First-principles data

When wurtzite beryllium selenide is calculated with HSE06@PBE, the calculated E$_{gap}$ is 4.06 eV. In experiments on BeSe (F-43m), the band gap is 4.0 eV.

We ran optB88-vdW on CsCl-type AlSc and found that its elastic stiffness constant C$_{44}$ is 86.50 GPa and its polycrystalline Poisson's ratio ν (Hill average) is 0.285.

We ran DFT-PBEsol on CoFeO$_{2}$ (space group P4/mmm, #123) (-0.75% biaxial strain parallel to (001)) (remark: not the ground state) and found that its average DOS within approximately ±0.2 eV of the Fermi level is 0.922 states/eV per atom, its mean Fermi velocity ⟨v$_{F}$⟩ is 1.474 10⁵ m/s, its spin polarization P close to the Fermi level is -71.93 %, its largest single-site spin moment (m$_{max}$) is 3.692 Bohr magnetons, its strain energy per atom is 1.011 meV per atom and its direction-averaged in-plane stress σ$_{ip}$ (positive for tension) is -2.142 GPa.

When beta-strontium bromide is calculated with DFT-PBE, the E$_{f}$ is -2.24 eV/atom. In experiments on SrBr2 (P4/n), the formation enthalpy is -717.6 kJ/mol (298 K).

When fcc cobalt (FM) is calculated with DFT-PBE, the unit-cell parameter a is 3.518 angstrom, the density is 8.990 g/cm³ and the mean nearest-neighbor separation is 2.488 angstrom. In the lab, Co (fcc, Fm-3m) shows a density of 8.8 g/cm³ (298 K). In the lab, Co (β, fcc, Fm-3m) shows a = 3.544 Å (298 K).

We ran EAM (force field) on WMo5 (space group C2/m) (+3% biaxial strain in the (100) plane) and found that its strain energy per atom is 40.01 meV per atom and its direction-averaged in-plane stress σ$_{ip}$ (positive for tension) is 13.19 GPa.

We ran rSCAN on WZrCB (space group R3m, #160) (sheared by +2.25% between the [0001] and [1$\bar{1}$00] axes) and found that its calculated E$_{gap}$ is 0.00 eV.

We ran Stillinger-Weber (force field) on wurtzite CdS (space group P63mc) and found that its volume is 24.8 Å³/atom. Experimentally, it has a volume of 25.12 Å³/atom (diffraction).

When WO3 (space group P-421m) is calculated with DFT (r2SCAN), the volume is 13.9 Å³/atom. When WO3 (P21/c) is measured, the volume is 13.24 Å³/atom (diffraction).

When ordered CoSe$_{0.5}$S$_{0.5}$ (space group P$\bar{6}$m2, #187) is calculated with DFT-PBE (remark: without LO-TO splitting), the ω$_{max}$(Γ) is 249 cm^-1.

When MoWSb$_{2}$I$_{2}$ (space group P$\bar{6}$m2, #187) is calculated with rev-vdW-DF2, the E$_{f}$ is 0.34 eV/atom.

When lanthanum digermanide (space group P6/mmm, #191) is calculated with DFT-PBEsol, the average DOS within approximately ±0.2 eV of the Fermi level is 0.632 states/eV per atom and the mean Fermi velocity ⟨v$_{F}$⟩ is 5.775 10⁵ m/s.